Computed values

## ordered Rb0.5Na0.5AgSeTe2 in C2
evGW0@r²SCAN results
calculated E_g: 0.60 eV

## InGa2N3 in Imm2, biaxially strained by +2% in the (100) plane
DFT-HSE06 results
calculated E_g: 1.60 eV

## CuSiO3 in Pmma, +3% axial strain along [010] at fixed cross-section
HSE06+D3(BJ) results
remark: not the ground state
calculated E_g: 3.85 eV
observed: unstrained CuSiO3 (dehydrated dioptase, R-3): band gap = 3.52 eV (powder, 300 K, UV-VIS reflectance)

## α-GeTe in R3m
DFT-HSE06 results
remark: doubtful
calculated E_g: 0.84 eV
observed: optical gap = 0.5 eV

## KRbRuSe2Cl4 in I-4m2
SCAN+rVV10 results
calculated E_g: 0.22 eV

## Ca2ZnO3 in Immm
evGW0@r²SCAN results
calculated E_g: 4.87 eV

## Mg2SiGeAs4 in I-4
mTASK results
calculated E_g: 2.11 eV

## BaHfV2O8 in P-3m1, biaxially strained by +1% in the (10-10) plane
BEEF-vdW results
calculated E_g: 2.99 eV

## CSi5 in P3m1
DFT-PBEsol results
calculated E_g: 0.00 eV

## CdPbP2 in I-42d, using the CdGeP2 cell parameters
DFT-HSE06 results
calculated E_g: 0.74 eV

## TiVS2Te2 in P-6m2, using the TiMoS2Te2 cell parameters
DFT-HSE06 results
calculated E_g: 0.00 eV

## IrRh3 in P-6m2
DFT-r2SCAN results
calculated E_g: 0.00 eV